Q: What does HSE06 give for TiAuAg (space group I4mm) (on the lattice of ScAuAg)?
A: The total magnetic moment per atom is 0.34 Bohr magnetons per atom.

Q: What does PET-OMat-S (machine-learned potential) give for CdZnTe₂ (space group Pmm2)?
A: The atomic volume is 32.8 Å^3/atom.

Q: What does HSE06 give for Ag₄CuAuV₂Te₈ (space group I4̄m2)?
A: The calculated energy band gap is 1.19 eV.

Q: What does r²SCAN give for PdPbS (space group Pca2₁)?
A: The B_0 is 92 GPa.

Task: estimate the HSE12s result for ZrTi₂MoZn₂ (space group Cmmm) (+3% uniaxial strain along [001], other dimensions held).
Answer: calculated energy band gap 0.00 eV

Task: estimate the r2SCAN+rVV10 result for Ti₄MoWSe₂Te₁₀ (space group Cm) (-3% uniaxial strain along [010]).
Answer: atomic volume 25.8 Å^3/atom

Task: estimate the r²SCAN result for Mn₁₄FeSn (space group Amm2).
Answer: calculated energy band gap 0.00 eV

Q: What does HSE06 give for Pb₂SnCdTe₄ (space group R3̄m)?
A: The calculated smallest valence-to-conduction band gap at the same k-point is 0.935 eV.

Q: What does r²SCAN give for Sr2Ca2MgCdP4 (space group Cm) (+1% uniaxial strain along [100])?
A: The lattice constant a is 16.86 Å, the b lattice parameter is 4.265 Å, the c lattice constant is 6.974 Å, the mass density is 3.416 g/cm3, the nearest-neighbor distance averaged over all atoms is 2.753 Å and the shortest Sr–X distance (X in the first shell) is 3.057 Å.

Q: What does MACE-MPA-0 (machine-learned potential) give for NiZnC₆N₆ (space group Fm3̄m)?
A: The atomic volume is 19.6 Å^3/atom.

Task: estimate the PBEsol+D3(BJ) result for BaPb3 (space group R-3m) (+2.25% uniaxial strain along [0001], other dimensions held).
Answer: D(E) averaged from about 0.4 eV below to about 0.4 eV above E_F 0.518 states/eV per atom

Q: What does SCAN0 give for InGa₄N₅ (space group Cm)?
A: The calculated smallest valence-to-conduction band gap at the same k-point is 3.074 eV.
When In0.20Ga0.80N (alloy, P63mc) is measured, the band gap is 2.4 eV (film, 298 K, n-type, corrected for Fermi energy using interpolated electron mass, resonant Raman scattering).

Q: What does r2SCAN0 give for Cs₂Rh₂NiS₄ (space group Cmme)?
A: The calculated energy band gap is 1.23 eV.

Q: What does PBEsol give for W₃CoNi₄ (space group P4/mmm) (on the lattice of Fe3CoNi4) (remark: doubtful)?
A: The magnetocrystalline anisotropy K per atom (K > 0 for an easy axis) is -0.002 meV atom⁻¹ and the uniaxial magnetocrystalline anisotropy constant K_u (positive for easy axis) is -0.037 MJ/m³.

Q: What does LDA give for YRu3B2 (space group P6/mmm)?
A: The atomic volume is 12.6 Å^3/atom.
When it is measured, the volume is 13.13 Å³/atom (diffraction).

Q: What does GAM give for hafnon (hafnium silicate) (+1% uniaxial strain along [001])?
A: The calculated smallest valence-to-conduction band gap at the same k-point is 5.562 eV.

Task: estimate the rSCAN result for PbTa₂O₆ (lead metatantalate) (space group P3̄1m) (remark: doubtful: it includes the strain energy of another functional's geometry).
Answer: E_form -2.78 eV per atom

Q: What does MACE-MPA-0 (machine-learned potential) give for MgV5O12 (space group C2) (-1% uniaxial strain along [100])?
A: The atomic volume is 14.2 Å^3/atom.

Q: What does OFR2 give for LaAu₅ (space group F4̄3m)?
A: The atomic volume is 19.9 Å^3/atom.

Q: What does LDA give for AgIn3 (space group Pmmn)?
A: The calculated energy band gap is 0.00 eV.

Q: What does optPBE-vdW give for CaCoNiGe₂ (space group I4̄m2)?
A: The E_form is -0.50 eV per atom.

Task: estimate the r²SCAN result for CuAgSb₂Se₄ (space group Pmn2₁) (on the lattice of CuAgSb2S4).
Answer: nearest-neighbor distance averaged over all atoms 2.478 Å and mean first-shell distance at the Se site 2.571 Å

Task: estimate the CHGNet 0.3.0 (machine-learned potential) result for CeRh3B (space group Pm-3m).
Answer: B_0 205 GPa

Task: estimate the HSE06 result for LiSeAsO (space group Cm).
Answer: calculated energy band gap 1.34 eV

Q: What does HSE06+D3(BJ) give for C₁₈H₁₂N₂O₂ (space group P1̄)?
A: The atomic volume is 9.6 Å^3/atom.
As measured, C18H12N2O2 (P-1) has a volume of 9.83 Å³/atom (diffraction).

Task: estimate the r²SCAN result for SrCaAu2Pb2 (space group P-3m1).
Answer: E_form -0.67 eV per atom

Q: What does r²SCAN give for Hf4N5 (space group C2/m)?
A: The calculated energy band gap is 0.00 eV.

Task: estimate the HSE06 result for Hf₃NbC₂N₂ (space group R3m) (on the lattice of Ti3NbC2N2).
Answer: D(E) averaged from about 0.2 eV below to about 0.2 eV above E_F 0.220 states/eV per atom

Task: estimate the SCAN result for Sr4In3Al (space group Pmm2) (+2.4% shear strain between [100] and [001]).
Answer: D(E) averaged from about 0.2 eV below to about 0.2 eV above E_F 0.548 states/eV per atom

Task: estimate the mBJ result for MgHgSn2O6 (space group R3).
Answer: electron band mass 0.32 m_0

Q: What does rVV10 give for 1T-tantalum ditelluride (space group P3̄m1)?
A: The D(E) averaged from about 0.2 eV below to about 0.2 eV above E_F is 0.641 states/eV per atom and the average Fermi velocity is 4.809 10⁵ m/s.

Task: estimate the rVV10 result for C₄H₄N₈O₂ (space group P2₁/c).
Answer: electron band mass 4.53 m_0